Computed values

InSbNi2O6 in R3, #146, titanium replacing indium (Ti_In), 1/4 substitution by PBEsol (remark: doubtful) => total magnetic moment per cell 0.480 μB, highest spin moment of any atom 1.384 μB
SnSi3 in Fmm2, (010) surface, 9.6 Å film, hydrogen-capped by PET-MAD-S 1.6 (machine-learned potential) => surface energy referenced to the bulk and molecular H2 0.383 J m-2
NbGaO4 (010) in Cmmm, #65, 13.4 Å thick film by PBE => calculated minimum direct energy gap 1.879 eV
GaInSeTe in R3m, #160 by PBE+D3(BJ) => E_form -0.4 eV/atom
WMoSe4 in P-6m2 by vdW-DF-C09 => calculated widest band gap in the vicinity of the Fermi level 0.801 eV, calculated HOMO-LUMO energy gap ΔEHL 0.801 eV [expt.: Mo0.5W0.5Se2 (monolayer, P63/mmc): optical gap = 1.57 eV (monolayer, 300 K, photoluminescence)]
BN, oxygen replacing nitrogen (O_N) in a sheet, 1/16 substitution by r2SCAN => energy of substitution 2.0 eV
zinc-blende CuBr by PBE => maximum phonon frequency at Γ (simulation cell) 150.7 cm⁻¹
NbFeSe4 in Cm, #8, two-dimensional structure, 2-layer by PBE+D3(BJ) (remark: doubtful) => mean nearest-neighbour distance 2.441 angstrom, thickness between the outermost atoms 9.686 angstrom, average spacing between adjacent layers 6.280 angstrom
SnGeSi6 in Amm2, #38 by PBE => mass density 3.316 g/cm^3, mean nearest-neighbour distance 2.420 angstrom, unit-cell parameter a 3.979 angstrom, lattice constant b 8.004 angstrom, unit-cell parameter c 11.31 angstrom, average distance from Ge to its 4 nearest neighbors 2.476 angstrom
SrRbCO3F (11-20) in P-6m2, #187, 7.9 Å thick film by HSE06 => calculated energy band gap 5.0 eV
α-cristobalite GeO2 (001) in P41212, #92, 10.8 Å thick film by SCAN (remark: doubtful: it includes the strain energy of another functional's geometry) => surface energy 1.7 J m-2
Zn2GeO4 (110) in I-42d, #122, 5.0 Å thick film by rigid-ion Morse (force field) => surface energy 1.5 J m-2